CsBaLuCl6 (space group P312, #149) | DFT-PBE | net moment: 0.00 μB/atom
Cs3ScCl6 (space group Fm-3m, #225) | r2SCAN+rVV10 | net moment: 0.00 μB/atom
Cs4Cl3 (space group P4/mmm) | DFT-PBE | net moment: 0.00 μB/atom
Ag2MnTe2 (space group Cc, #9) | DFT-r2SCAN | net moment: 0.00 μB/atom
TlF (space group Cmcm, #63) | DFT-PBE | net moment: 0.00 μB/atom
SrFeOS (space group I2_12_12_1, #24) | DFT-r2SCAN | net moment: 0.00 μB/atom
RbTl(SO4)2 (space group R32) | DFT-r2SCAN | net moment: 0.00 μB/atom
Fe3Si (space group Fm-3m) | DFT-r2SCAN | net moment: 1.64 μB/atom; vs lab value: saturation moment per atom 1.2 μB (saturation magnetization)
CoMoCl6 (space group C2, #5) | r2SCAN+U (remark: the magnetic order is undecided) | net moment: 0.00 μB/atom
Ca2CrRuO6 (space group P2_1/m, #11) | r2SCAN+U | net moment: 0.00 μB/atom
beta-AgGaO2 | DFT-r2SCAN | net moment: 0.00 μB/atom
LiH2PO4 (space group Pna2_1, #33) | r2SCAN+rVV10 | net moment: 0.00 μB/atom
KHS (space group P2_1/m, #11) | DFT-r2SCAN | net moment: 0.00 μB/atom
Li2Eu2Te3 (space group R-3m) | DFT-PBE | net moment: 2.00 μB/atom
LaBe2H7 (space group Pa-3, #205) | DFT-r2SCAN | net moment: 0.00 μB/atom
NbI2 (space group F-43m) | r2SCAN+rVV10 | net moment: 0.00 μB/atom